Calculated properties

zinc-blende BP in F-43m
functional: RPBE
length of lattice vector a: 4.575 angstrom
lab value: a = 4.54 Å (zincblende, 298 K)

hcp cobalt
functional: rVV10
length of lattice vector a: 2.504 angstrom
c-axis lattice parameter: 4.049 angstrom
lab value: a = 2.507 Å (hcp, bulk)

USi2 in I41/amd
functional: SCAN
volume per atom: 17.6 Å³ per atom
lab value: volume 18.14 Å³/atom (diffraction)

β-manganese monoboride
functional: DFT-PBEsol
volume per atom: 8.1 Å³ per atom
lab value: volume 8.58 Å³/atom (diffraction)

GdAg2 in I4/mmm
functional: PBE+D3
volume per atom: 21.2 Å³ per atom
lab value: volume 21.84 Å³/atom (diffraction)

rock-salt chromium nitride
functional: OFR2
site-resolved spin magnetic moment of Cr: 2.14 μ_B
lab value: ordered moment 2.4 μB (for Cr, in the orthorhombic phase below the Néel point, by neutron diffraction)

pyrite-type platinum diantimonide in Pa-3, cubic
functional: DFT-PBEsol
length of lattice vector a: 6.462 angstrom
lab value: a = 6.43 Å (300 K)

Ba6BiB3S12 in P21/c
functional: SCAN
length of lattice vector a: 12.954 angstrom
cell parameter along the b axis: 21.213 angstrom
c-axis lattice parameter: 8.448 angstrom
β: 101.68 degrees

cubic CeRu4P12 in Im-3, cubic
functional: revPBE
length of lattice vector a: 8.115 angstrom
lab value: a = 8.038 Å (filled skutterudite)

B2 YMg in Pm-3m
functional: rVV10
length of lattice vector a: 3.788 angstrom
lab value: a = 3.81 Å (diffraction)

olivine-type beryllium aluminate
functional: HSE06+D3
length of lattice vector a: 9.319 angstrom
cell parameter along the b axis: 5.427 angstrom
c-axis lattice parameter: 4.389 angstrom
lab value: a = 9.404, b = 5.476, c = 4.427 Å (diffraction, on the paper's own axes)

D03-ordered triiron aluminide
functional: vdW-DF-cx
incompressibility: 191 GPa
lab value: bulk modulus 144 GPa (single crystal, single-crystal elastic constants)

orthorhombic Fe7C3 in Pnma, orthorhombic
functional: DFT-PBE
length of lattice vector a: 4.514 angstrom
cell parameter along the b axis: 6.849 angstrom
c-axis lattice parameter: 11.719 angstrom
lab value: a = 4.537, b = 6.892, c = 11.913 Å (diffraction, on the paper's own axes)

Rb2ZrF6 in P-3m1
functional: PBE0
E_form: -3.56 eV/atom

LaOBr in P4/nmm
functional: r²SCAN+rVV10
calculated smallest direct gap: 4.18 eV
lab value: band gap 5.35 eV (powder, diffuse reflectance)

orthorhombic GdFeO3 (gadolinium orthoferrite) in Pnma, orthorhombic
functional: PBE+D3, under hydrostatic pressure
incompressibility: 172 GPa
lab value: bulk modulus 182 GPa (GdFeO3-type perovskite, isothermal, from high-pressure compression)